formula	space group	case	method	remark	result	experimental value
Cu2InGaS4	I-4	-	DFT (LDA)	-	volume 18.9 Å³ per atom	-
NaLaAuAs	F4̄3m, cubic	-	MGGAC	-	mean electron effective mass 0.19 electron masses	-
germanium(IV) sulfide	Fdd2, orthorhombic	-	DFT (PBEsol)	-	mean electronic relative permittivity 4.749; long-wavelength refractive index (mean over directions) 2.179	refractive index = 2.3 (orthorhombic, single crystal, greatest principal value, yellow light)
2H-barium nickel trioxide	P6₃/mmc, hexagonal	-	PBEsol+U	-	volume 12.9 Å³ per atom	volume = 13.20 Å³/atom (diffraction)
AuBiW₂O₈	I4̄, tetragonal	-	DFT (PBEsol)	-	static dielectric constant 31.0	-
Ca₂Co₂CSi	C2/m, monoclinic	-	N12	-	volume 16.4 Å³ per atom	-
Fr₂S₃	Cmc2₁, orthorhombic	-	DFT (PBEsol)	-	formation energy -0.81 eV per atom	-
Pt2AgAu5	I4/mmm	-	hybrid DFT (HSE06)	-	density of states within about 0.4 eV of the Fermi level 0.286 states/eV per atom; highest zone-centre vibration of the computed cell 168.7 cm⁻¹; energy of mixing from PtAg3 and PtAu3 in the Pm-3m structure -18.26 meV/atom	-
10H-SiC	P3m1	at 12 GPa	optB86b-vdW	-	volume 9.9 Å³ per atom	SiC (P3m1) at ambient pressure: volume = 10.34 Å³/atom (diffraction)
AgNCO	Cmcm, orthorhombic	+1.6% biaxial strain parallel to (010), zero out-of-plane strain	rVV10	-	lowest optical phonon at the zone centre (negative if imaginary) 27.60 cm⁻¹	-
MoTaNb₂C₂	P3m1, trigonal	-	PET-OMAD-S (machine-learned potential)	-	shear modulus (Hill average) 81.61 GPa; Young's modulus (Hill average) 217.7 GPa; elastic constant C11 397.9 GPa; elastic constant C12 115.5 GPa; elastic constant C13 140.6 GPa; elastic constant C33 378.7 GPa	-
MgSn₂Bi₂	Cmc2₁, orthorhombic	in the MgSn₂Sb₂ lattice	optB88-vdW	-	density of states within about 0.2 eV of the Fermi level 0.323 states/eV per atom	-
Pd₅Zn	Cmmm, orthorhombic	-	MS-PBEl	-	density of states within about 0.2 eV of the Fermi level 1.005 states/eV per atom	-
LuMn₂Ge₂	Fmmm, orthorhombic	-	SevenNet-0 (machine-learned potential)	-	volume 16.4 Å³ per atom	-
B8 aluminium phosphide	-	at 4 GPa	MACE-MPA-0 (machine-learned potential)	without LO-TO splitting	highest zone-center phonon frequency 311 cm⁻¹	-
Sc₂In₃GaN₆	C2/m, monoclinic	-	DFT (PBEsol)	-	lowest optical phonon at the zone centre (negative if imaginary) 104.0 cm⁻¹; mean electronic relative permittivity 9.590; mean lattice thermal conductivity at 300 K 5.253 W/(m K); mean lattice thermal conductivity at 300 K with a single isotope of each element 5.256 W/(m K); long-wavelength refractive index (mean over directions) 3.097	-
BaSrAg2P2	P-3m1	-	PET-OMAD-S (machine-learned potential)	-	volume 23.8 Å³ per atom	-
YSc₃Hf₄Ag₄	Cm, monoclinic	-	DFT (PBEsol)	-	longitudinal speed of sound in a polycrystal 3.910 km/s; transverse speed of sound in a polycrystal 1.995 km/s; elastic Debye temperature 242.9 K	-
LaAgCdP2	P3m1	-	PET-OMAD-S (machine-learned potential)	-	formation energy -0.72 eV per atom	-
CuNiO₂	C2/m, monoclinic	biaxially strained by +0.5% in the (001) plane	PET-OMat-S (machine-learned potential)	-	volume 10.0 Å³ per atom	-
W₂Se₃Te	Imm2, orthorhombic	-	rVV10	-	shear modulus (Hill average) 31.55 GPa; Young's modulus (Hill average) 77.34 GPa; highest zone-centre vibration of the computed cell 283.0 cm⁻¹; Poisson's ratio (Hill average) 0.226	-
K2Cd2SPo2	C2/m	-	DFT (LDA)	-	formation energy -0.70 eV per atom	-
Fe7Ni	R-3m	-	DFT (PBEsol)	-	bulk modulus 179 GPa	-
WNb₄	C2/m, monoclinic	-	vdW-DF2	-	density of states within about 0.2 eV of the Fermi level 1.327 states/eV per atom	-
BTaO4	F-43m	-	DFT (LDA)	-	lowest optical phonon at the zone centre (negative if imaginary) 39.92 cm⁻¹; mean electronic relative permittivity 2.668; long-wavelength refractive index (mean over directions) 1.633; birefringence (extraordinary less ordinary index) 0.000	-
Ga₂CS	P4̄m2, tetragonal	-	DFT (PBEsol)	-	bulk modulus 113 GPa	-
NiAs-type PtSn	-	-	DFT (PBEsol)	-	lowest optical phonon at the zone centre (negative if imaginary) 76.67 cm⁻¹	-
KFeI₄	P4̄, tetragonal	-	r2SCAN50	-	largest spin moment on one atom 4.115 μB	-
AlGaSe₅	I4̄, tetragonal	-	AM05	-	volume 24.6 Å³ per atom	-
tetragonal zirconium oxide sulfide	P4/nmm, tetragonal	-	hybrid DFT (HSE06)	-	volume 13.6 Å³ per atom	ZrOS (P213): volume = 15.40 Å³/atom (diffraction)
Ga2BiSbO8	Immm	-	DFT (PBEsol)	-	lowest optical phonon at the zone centre (negative if imaginary) 65.75 cm⁻¹	-
Fe3SnAl2	P4/mmm	-	DFT (r2SCAN)	doubtful: it relaxed to a cell whose proportions differ from the given one's by over 8%; without LO-TO splitting	highest zone-center phonon frequency 353 cm⁻¹	-